{"compound": "AlAgLi2", "space_group": "F-43m", "method": "GGA-PBEsol", "cell length a [angstrom]": 6.245, "volumetric mass density [g/cm^3]": 4.055, "average nearest-neighbor distance ⟨dNN⟩ [angstrom]": 2.704, "shortest interatomic contact [angstrom]": 2.704, "lab value": "a = 6.35 Å (diffraction)"}
{"compound": "SrCu2Sb2", "space_group": "P4/nmm", "system": "(100) surface, 6.8 Å film", "method": "optB88-vdW", "work function Φ [eV]": 4.24}
{"compound": "Sr2Cu6P5", "space_group": "I4/mmm", "method": "TPSS", "density of electronic states g(E) within roughly 0.4 eV on either side of the Fermi level [states/eV per atom]": 0.214}
{"compound": "BiAl4As2Sb", "space_group": "R3m", "system": "(11-20) slab, thickness t = 10.7 Å", "method": "PBE+D3", "ionization potential [eV]": 4.52}
{"compound": "ordered Ta0.5Nb0.5MoAl6", "space_group": "Pmmm", "system": "neutral V_Al center (site 3 of 6), 32 atoms/cell", "method": "r²SCAN", "average outward displacement of the defect's nearest neighbors [angstrom]": -0.053, "maximum host-atom displacement Δr_max [angstrom]": 0.138}
{"compound": "Ga2AlPAs2", "space_group": "I-4m2", "method": "PBE+D3", "electron effective mass m* [m₀]": 0.09}
{"compound": "Pb4SnSe5", "space_group": "I4/mmm", "system": "In substituting for Pb (site 1 of 2), 12.5% In", "method": "GGA-PBEsol", "cell length a [angstrom]": 4.270, "lattice parameter c [angstrom]": 30.32, "⟨d⟩ from the doped site to its 6 NNs [angstrom]": 2.991, "relative change in volume per atom [%]": -1.207}
{"compound": "ilmenite SnCdO3", "space_group": "R-3", "system": "(0001) slab, thickness t = 15.0 Å", "method": "MACE-MPA-0 (machine-learned potential)", "surface energy per unit area [J m⁻²]": 0.63}
{"compound": "Mn3CdLi2O8", "space_group": "R-3m", "system": "neutral Mn_i center, 28 atoms/cell", "method": "GGA-PBE", "remark": "doubtful: the moment doesn't fit the electron count, so bands are partly filled on this k-mesh", "net spin magnetic moment per cell [μB]": 24.47, "maximum site-projected spin moment [μB]": 4.011}
{"compound": "stishovite (SiO2)", "system": "neutral F_i center, biaxially strained by +1.2% in the (001) plane, cell of 24 atoms", "method": "GGA-PBE", "net spin magnetic moment per cell [μB]": 1, "maximum site-projected spin moment [μB]": 0.479}
{"compound": "Cu2MoTi", "space_group": "Pmn2_1", "method": "GGA-PBE", "enthalpy of formation [eV per atom]": 0.15}
{"compound": "YBi3Cl12", "space_group": "Im-3m", "method": "PET-MAD-S 1.6 (machine-learned potential)", "enthalpy of formation [eV per atom]": -1.44}
{"compound": "NbGaO4", "space_group": "C2/m", "system": "(100) slab, thickness t = 11.9 Å", "method": "HSE06@PBE", "computed energy gap [eV]": 5.31}
{"compound": "GaN", "system": "(11-20) slab, thickness t = 14.3 Å", "method": "PBE0@PBE", "computed energy gap [eV]": 3.81, "lab value": "bulk GaN (wurtzite, P63mc): band gap = 3.4 eV (at Γ)"}
{"compound": "Si2N2O", "system": "film with its surfaces parallel to the (110) planes, thickness ~9 Å, As replacing the outermost N atoms", "method": "GGA-PBEsol", "average nearest-neighbor distance ⟨dNN⟩ [angstrom]": 1.729, "distance between the outermost atomic planes [angstrom]": 9.548, "nearest-neighbor distance between a substituted site and the rest of the film [angstrom]": 2.327}
{"compound": "Ni2GeSi", "space_group": "Pmn21", "method": "SevenNet-0 (machine-learned potential)", "enthalpy of formation [eV per atom]": -0.40}
{"compound": "GeSe2", "space_group": "Ibam", "method": "r²SCAN+D3(BJ)", "remark": "doubtful: it includes the strain energy of another functional's geometry", "enthalpy of formation [eV per atom]": -0.26, "lab value": "GeSe2 (phase not stated): formation enthalpy = -93.2 kJ/mol, or -0.32198 eV/atom (298.15 K)"}
{"compound": "CdCl2", "space_group": "R-3m", "system": "free-standing 2D crystal, 3L", "method": "PBEsol+D3", "CBM depth below vacuum [eV]": 4.11}
{"compound": "Ag3Al", "space_group": "Pm-3m", "method": "EAM (force field)", "cell volume per atom [Å³/atom]": 16.9}
{"compound": "CuNi3Pt2", "system": "film with its surfaces parallel to the (001) planes, t_film ≈ 12 Å, surface ∥ parent {101}_tet", "method": "GGA-PBEsol", "remark": "doubtful", "density of electronic states g(E) within roughly 0.2 eV on either side of the Fermi level [states/eV per atom]": 1.707}
{"compound": "MoWTa", "space_group": "Fmm2", "method": "GGA-PBE", "remark": "doubtful: it includes the strain energy of another functional's geometry", "enthalpy of formation [eV per atom]": -0.07}
{"compound": "ThSe2S", "space_group": "Pm", "method": "r²SCAN+D3(BJ)", "average Se nearest-neighbor distance [angstrom]": 2.478, "average S nearest-neighbor distance [angstrom]": 2.562}
{"compound": "LuSi2", "space_group": "P6/mmm", "system": "(11-20) slab, thickness t = 6.1 Å", "method": "PET-OMat-S (machine-learned potential)", "surface energy per unit area [J m⁻²]": 0.69}
{"compound": "MoSeTe", "space_group": "R3m", "system": "free-standing 2D crystal, 4L", "method": "PBE+D3(BJ)", "cleavage energy Ecl [J m⁻²]": 0.70}